| Compound | Symmetry | Method | Volume [Å³/atom] | experimental value |
|---|---|---|---|---|
| cubic spinel cadmium chromite | - | r²SCAN+U | 11 | volume = 11.34 Å³/atom (diffraction) |
| Ba4Hf3S10 | I4/mmm | r²SCAN+rVV10 | 26 | - |
| defect chalcopyrite mercury gallium telluride | - | r²SCAN+rVV10 | 32 | - |
| trigonal AgInP2Se6 | P-31c | r²SCAN+rVV10 | 24 | volume = 24.26 Å³/atom (diffraction) |